NbF4 (I4/mmm), temperature: 300 / Boltzmann equation in r2SCAN+rVV10 / mean relative phonon linewidth at 300 K (BTE, r2SCAN) 5.35 % / off-diagonal share of the lattice thermal conductivity at 300 K from r2SCAN Boltzmann transport 12.04 %
Bi2O3 (Fd-3m) / r2SCAN+rVV10 / mean linear thermal expansion coefficient at 300 K within the full quasi-harmonic approximation (r2SCAN) 15.5 10⁻⁶/K / r²SCAN fraction of the positive part of CTE(300 K) compensated by modes with γ_i < 0 4 %; vs lab value: Bi2O3 (P21/c): linear thermal expansion coefficient 11 10⁻⁶/K (powder, 295 to 1003 K, high-temperature X-ray diffraction)
NaSnSi2As3 (P63) / DFT (r2SCAN) / magnetic moment 0.00 μB/atom
LaAsO (C2/m, monoclinic) / DFT (r2SCAN) / volume per atom 21.1 Å^3/atom
La2MgO4 (P4_2/ncm, tetragonal) / DFT (r2SCAN) / heat of formation -3.45 eV per atom
MgAl4HfN6 (Cm, monoclinic) / hybrid DFT (HSE06) / calculated lowest direct bandgap 5.10 eV / calculated band gap including spin-orbit coupling 4.90 eV
Pr4W8Si8C3 (P4/mmm), (001) surface / DFT (r2SCAN) / specific surface energy 1.63 J m-2
MoB (I41/amd), (114) surface / DFT (r2SCAN) / work function φ 4.47 eV
Re4Os2Ir (P2_1/m, monoclinic) / r2SCAN, with independent particles / film extinction coefficient at 365 nm 3.97
PbTh7O16 (Fm-3m, cubic) / hybrid DFT (HSE06) / magnetic moment 0.00 μB/atom
NdHf3S6 (I4_1/amd, tetragonal) / r2SCAN+rVV10 / G 47 GPa / Young's modulus of elasticity 116 GPa
GeSiSe3 (C2/m, monoclinic) / perturbation theory (r2SCAN) / high-frequency dielectric constant ε_∞ used in the AMSET calculation 7.3